[LDA] Cu3Al (space group Immm), at the lattice parameters of Au3Al: density of states within about 0.2 eV of the Fermi level = 0.343 states/eV per atom, mean Fermi velocity = 8.657 10⁵ m/s
[LDA] Ba4As2HBr (space group R-3m) (remark: doubtful: it relaxed to a cell whose proportions differ from the given one's by over 8%): volume = 32 Å³/atom
[HSE06] Li2SnF6 (lithium hexafluorostannate) (space group P-31m), at the lattice parameters of Li2PbF6: calculated smallest direct gap = 7.774 eV
[PBEsol] NaLiSO4 (sodium lithium sulfate) (space group I-4), at the lattice parameters of NaLiSeO4: lowest optical phonon at the zone centre (negative if imaginary) = 111.4 cm⁻¹
[HSE06] tetragonal scheelite bismuth vanadium tetraoxide: calculated smallest direct gap = 3.491 eV
[MACE-MPA-0 (machine-learned potential)] HgMoO4 (mercuric molybdate) (space group C2/c), (100) in-plane biaxial strain of -2.4%: energy relative to the unstrained cell = 3.675 meV/atom, mean in-plane stress, positive in tension = -1.704 GPa
[PBEsol] B3NP2 (space group Imm2), +3% uniaxial strain parallel to [010]: calculated smallest direct gap = 0.671 eV
[r2SCAN] GaBP2 (space group P3m1), (0001) in-plane biaxial strain of +3%: energy relative to the unstrained cell = 22.09 meV/atom, mean in-plane stress, positive in tension = 7.064 GPa
[PBEsol] AlInWO6 (space group P312), (10-10) in-plane biaxial strain of -1%: lowest optical phonon at the zone centre (negative if imaginary) = 105.9 cm⁻¹, mean electronic relative permittivity = 5.822, long-wavelength refractive index (mean over directions) = 2.413
[PBEsol] Fr2AsOCl3F2 (space group Cm): calculated band gap = 2.1 eV
[PBEsol] MgBe2F6 (space group P-31m): formation energy = -3.2 eV/atom
[r2SCAN] YSc2GaN4 (space group Cmmm), -2.4% biaxial strain in (001), no Poisson relaxation: lowest optical phonon at the zone centre (negative if imaginary) = 115.3 cm⁻¹
[PBEsol] BeAl2TeSe3 (space group P1): bulk modulus = 46 GPa
[PBEsol] Li2ZrSe3 (space group C2/m): highest zone-centre vibration of the computed cell = 299.0 cm⁻¹, hole mass (harmonic mean over directions) = 0.377 m_e
[LDA] AgAlSe2 (silver aluminium diselenide) (space group P-4m2), (001) in-plane biaxial strain of +2.4%: volume = 24 Å³/atom; vs experiment: unstrained AgAlSe2 (I-42d): volume = 23.83 Å³/atom (diffraction)
[HSE03] Ti4Ta4SiGe3 (space group Amm2): calculated band gap = 0.0 eV
[PBEsol] AgCu2PSe4 (space group I-42m) (remark: without LO-TO splitting): highest zone-center phonon frequency = 357 cm-1
[HISS] In4Al3As2Sb5 (space group R3m), +1% uniaxial strain parallel to [0001]: volume = 30 Å³/atom
[LDA] BeMg3STe3 (space group R3m): volume = 27 Å³/atom
[rVV10] InGaO3 (space group Cmc2_1), -0.75% uniaxial strain parallel to [100]: energy relative to the unstrained cell = 0.402 meV/atom, uniaxial stress, positive in tension = -1.336 GPa
[r2SCAN] CuCo5 (space group P-62m) (remark: without LO-TO splitting): highest zone-center phonon frequency = 286 cm-1
[r2SCAN] LaW2Al4 (space group I4/mmm): resistivity from phonons at 300 K (in the basal plane) = 28.09 μΩ cm, resistivity from phonons at 300 K (along c) = 40.00 μΩ cm, electron-phonon coupling constant λ = 0.422, electrons' mean free path at 300 K = 5.707 nm
[r²SCAN+D3(BJ)+SOC] CuAl2AsS2 (space group I-4m2): hole mass (harmonic mean over directions) = 0.583 m_e
[PBEsol] Ba3Sr3P3ICl2 (space group Cm), (001) in-plane biaxial strain of -2.4% (remark: without LO-TO splitting): highest zone-center phonon frequency = 257 cm-1
[PBEsol+D3(BJ)] In8As5Sb3 (space group R3m) (remark: doubtful: it includes the strain energy of another functional's geometry): formation energy = 0.0 eV/atom
[HSE06] Ga2Al3As3Sb2 (space group Imm2), +3% biaxial strain in the (001) plane, other dimensions held: mean distance to the nearest neighbour = 2.583 Å, shortest distance from As to its first shell of neighbours = 2.536 Å, longest distance from As to its first shell of neighbours = 2.552 Å
[PBEsol] MgLaCoAl2 (space group P4/mmm): bulk modulus = 79 GPa
[HSE06] Ti2CrN (space group P-3m1): volume = 13 Å³/atom
[HSE06] TaAg2Ga3 (space group P4mm): formation energy = 0.1 eV/atom
[HSE06] PdB3 (space group P-6m2): density of states within about 0.2 eV of the Fermi level = 0.253 states/eV per atom, mean Fermi velocity = 6.610 10⁵ m/s
[r²SCAN+SOC] WRuCu2 (space group Amm2): volume = 13 Å³/atom
[SevenNet-l3i5+D3(BJ) (machine-learned potential)] B4CO4 (space group I-4): lowest optical phonon at the zone centre (negative if imaginary) = 471.6 cm⁻¹